First-principles data

Task: estimate the PBEsol+D3(BJ) result for ordered K<sub>2</sub>Te<sub>0.25</sub>Se<sub>0.75</sub> [Pm-3m, #221].
Answer: electron effective mass 0.30 m0

When LaH2 (Fm-3m) at ambient pressure is measured, the volume is 15.00 Å³/atom (diffraction).
Task: estimate the PBEsol result for fluorite-type lanthanum dihydride (under an applied pressure of 5 GPa).
Answer: mean atomic volume 13.7 Å^3/atom

Experimentally, unstrained ZnO (zinc blende, F-43m) has a band gap of 3.27 eV.
Q: What does GW (G₀W₀@LDA) give for B3 zinc oxide (biaxially strained by -1.2% in the (001) plane)?
A: The calculated energy band gap is 2.15 eV.

Task: estimate the PBEsol result for the Pt-Cu compound PtCu [Pmmn, #59].
Answer: formation energy from the elements -0.08 eV/atom

When SrCl2 (Fm-3m) is measured, the volume is 28.23 Å³/atom (diffraction).
Q: What does RPBE give for fluorite-type SrCl2 [Fm-3m]?
A: The mean atomic volume is 31.2 Å^3/atom.

Task: estimate the PET-OMAD-S (machine-learned potential) result for ordered Nb<sub>0.5</sub>Ta<sub>0.5</sub>Al [I4/mmm, #139] (remark: without LO-TO splitting).
Answer: top zone-centre optical mode 317 cm-1

Q: What does PBE give for CSi<sub>7</sub> [P-4m2, #115]?
A: The DOS near E<sub>F</sub> (about ±0.2 eV) is 0.029 states/eV per atom.

Q: What does AM05+SOC give for NaAu (sodium auride) [Fd-3m, #227]?
A: The mean atomic volume is 19.4 Å^3/atom.